| Crystal | Space group | System | Theory | Result | expt. |
|---|---|---|---|---|---|
| Cu2S | P43212 | - | AMSET without the carriers' screening of phonons (r2SCAN's bands fitted to HSE06's, with spin-orbit coupling) | share of polar phonons in the pure crystal's scattering of electrons at 300 K 93 %; ratio of the best axis's peak power factor with electrons at 300 K by AMSET to the worst axis's at that doping 1.0; peak power factor with electrons at 300 K by AMSET along the best axis 9.2 μW/(cm K²); conductivity with 10¹⁹ electrons per cm³ at 300 K by AMSET 326 S/cm; mobility with 10¹⁹ electrons per cm³ at 300 K by AMSET 203 cm²/(V s) | - |
| cubic GeO2 (germanium dioxide) | I-43m, No. 217 | - | r²SCAN | static permittivity 4.0 | GeO2 (P42/mnm): static permittivity 14.5 (single crystal, in the basal plane, infrared reflectance) |
| monoclinic aluminum niobate | - | - | HSE | calculated least direct gap 5.47 eV; calculated band gap with spin-orbit coupling 5.22 eV; density 4.36 g/cm³; energy above competing phases -31 meV/atom | - |
| infinite-layer SrFeO2 | P4/mmm | (112) surface | r²SCAN | ionization potential 3.80 eV | - |